Simulation summary

With r2SCAN, we obtain for CaZn2 in P63/mmc a volume of 19.5 Å³ per atom.
With r2SCAN+rVV10, we obtain for AuNa$_5$Se$_{12}$ in P2$_1$ a volume of 26.0 Å³ per atom. In experiments on it, the volume is 26.40 Å³/atom (diffraction).
With r2SCAN+rVV10, we obtain for ordered Sn$_{0.5}$Ge$_{0.5}$Te in Cm a volume of 29.5 Å³ per atom.
With r2SCAN, we obtain for AuInMg in P$\bar{6}$2m a volume of 20.4 Å³ per atom.
Calculations on silver chromium disulfide in R3m with r2SCAN yield a volume of 18.3 Å³ per atom. Experimentally, it has a volume of 17.93 Å³/atom (4 K, diffraction).
With r2SCAN, we obtain for F$_3$Gd$_2$N in P$\bar{4}$m2 a volume of 14.4 Å³ per atom.
Calculations on AgAl$_2$Li in Fm$\bar{3}$m with r2SCAN yield a volume of 15.5 Å³ per atom.
With r2SCAN, we obtain for LaCH in C2/m a volume of 16.3 Å³ per atom.
With r2SCAN, we obtain for KP$_3$Rb in Fmmm a volume of 30.6 Å³ per atom.
With r2SCAN+rVV10, we obtain for KMgNa$_2$P in P4/nmm a volume of 29.8 Å³ per atom.
Calculations on ZnC$_2$N$_4$H$_2$ in Pnnm with r2SCAN+rVV10 yield a volume of 10.3 Å³ per atom.
Calculations on AsNaS$_2$ in Fdd2 with PBEsol yield a volume of 21.1 Å³ per atom. Measurements on AsNaS2 (P21/c) find a volume of 23.13 Å³/atom (diffraction).
Calculations on insizwaite (platinum dibismuthide) with PBEsol yield a volume of 25.3 Å³ per atom. In experiments on it, the volume is 25.08 Å³/atom (diffraction).
With r2SCAN, we obtain for infinite-layer CuO$_2$Sr a volume of 13.2 Å³ per atom.
With PBEsol, we obtain for Al$_5$LiNi in P4/mmm a volume of 15.3 Å³ per atom.
Calculations on AgAs$_2$In$_3$Se$_2$ in P$\bar{4}$m2 with r2SCAN+rVV10 yield a volume of 27.9 Å³ per atom.
With r2SCAN, we obtain for rock-salt vanadium(IV) carbide in Fm$\bar{3}$m a volume of 8.9 Å³ per atom. Measurements on it find a volume of 9.14 Å³/atom (diffraction).
With r2SCAN+rVV10, we obtain for S$_4$SbTl$_3$ in I$\bar{4}$3m a volume of 28.2 Å³ per atom. In experiments on S4SbTl3 (P1), the volume is 27.74 Å³/atom (diffraction).
Calculations on AlPSi in Imm2 with HSE06 yield a volume of 20.5 Å³ per atom.
With r2SCAN, we obtain for Ba(ClO3)2·H2O in C2/c a volume of 13.7 Å³ per atom. In the lab, Ba(ClO3)2·H2O (C2/c) shows a volume of 13.68 Å³/atom (diffraction).
Calculations on α-plumbic oxide with r2SCAN yield a volume of 13.7 Å³ per atom. In experiments on it, the volume is 13.49 Å³/atom (diffraction).
With r2SCAN+rVV10, we obtain for Ga$_2$Ge$_2$Ra in I4/mmm a volume of 24.4 Å³ per atom.
With r2SCAN, we obtain for Au$_3$NaSe$_2$ in P$\bar{3}$m1 a volume of 26.8 Å³ per atom.
With r2SCAN, we obtain for AsCu$_2$Dy$_2$ in P6$_3$/mmc a volume of 20.7 Å³ per atom.
With HSE06, we obtain for thorium nitride fluoride in R$\bar{3}$m a volume of 15.6 Å³ per atom.
Calculations on HgInNb$_6$ in Pm$\bar{3}$ with r2SCAN yield a volume of 18.5 Å³ per atom.
Calculations on BaAuPb3 in C2/m with r2SCAN yield a volume of 32.1 Å³ per atom.
Calculations on Os$_3$RuZr$_4$ in I4/mmm with r2SCAN yield a volume of 17.5 Å³ per atom.
Calculations on CdNa$_6$O$_4$ in P4$_2$/nmc with r2SCAN yield a volume of 14.4 Å³ per atom.
With r2SCAN, we obtain for C$_2$PdTi$_3$ in P6$_3$/mmc a volume of 12.2 Å³ per atom.
Calculations on rock-salt LaTe in Fm-3m with r2SCAN yield a volume of 34.2 Å³ per atom. Experimentally, it has a volume of 33.11 Å³/atom (diffraction).
With r2SCAN, we obtain for Fe$_4$MnSc in F$\bar{4}$3m a volume of 14.0 Å³ per atom.